Computed values

crystal & space group & system & functional & remark & result & experimental value \\
\hline
orthorhombic Ta$_{3}$CN$_{2}$ & Amm2 & (010) face, 4.6 Å thick film & GGA-PBEsol & - & E$_{vac}$ − E$_{F}$ 4.37 eV & - \\
6H-SiC & P6$_{3}$mc & phosphorus at the silicon position (P$_{Si}$) (site 3 of 3), 16.7% P substitution & GFN1-xTB (tight binding) & - & calculated widest DOS gap near the Fermi level E$_{F}$ 1.931 eV; calculated E$_{gap}$ (HOMO-LUMO) 0.000 eV & undoped SiC (6H, P63mc): band gap = 3.02 eV (low temperature) \\
CoTe$_{2}$ & - & (010) film, around 9 Å in thickness & GGA-PBEsol & - & E$_{vac}$ − E$_{F}$ 4.78 eV & - \\
orthorhombic GeSiO$_{4}$ & Pmn2$_{1}$ & - & SevenNet-0+D3(BJ) (machine-learned potential) & - & volume 8.7 Å^3/atom & - \\
rhombohedral AgInSTe & R3m & neutral silver-on-tellurium antisite defect (Ag$_{Te}$), simulation box of 28 atoms & PBE+D3 & - & average DOS within approximately ±0.4 eV of the Fermi level 0.314 states/eV per atom & - \\
demicheleite-(I) (BiSI) & - & neutral iodine-on-bismuth antisite defect (I$_{Bi}$), 24 atoms per supercell, pure elements as reference & r²SCAN+D3(BJ) & - & E$_{f}$ 2.87 eV & - \\
tetragonal FePt$_{2}$Ni & P4/mmm & (110) face, 7.7 Å thick film & GGA-PBE & - & average DOS within approximately ±0.2 eV of the Fermi level 1.327 states/eV per atom; spin polarization around the Fermi energy -47.91 %; maximum site-projected spin moment 3.169 Bohr magnetons & - \\
Ga2SeS & P-3m1 & neutral Li interstitial, 48-atom cell, from the pure elements & PET-OMat-S+D3(BJ) (machine-learned potential) & - & E$_{f}$ -1.03 eV & - \\
cubic antiperovskite Ca$_{3}$GeO & - & - & GGA-PBEsol & - & volume 20.5 Å^3/atom & volume = 21.14 Å³/atom (diffraction) \\
monoclinic CdZnAlGa$_{3}$O$_{8}$ & Cm & - & HSE06@PBE & - & calculated band gap 2.76 eV & - \\
orthorhombic In$_{2}$AlAs$_{2}$Sb & Imm2 & lead at the indium position (Pb$_{In}$) (next to 4 As), 1 out of 10 & PBE+D3(BJ) & doubtful: it includes the strain energy of another functional's geometry & substitutional energy 1.01 eV & - \\
trigonal TaSi$_{3}$C$_{4}$ & P3m1 & neutral carbon self-interstitial (C$_{i}$), 32 atoms per supercell, pure elements as reference & PET-MAD-S 1.6 (machine-learned potential) & - & E$_{f}$ 2.74 eV & - \\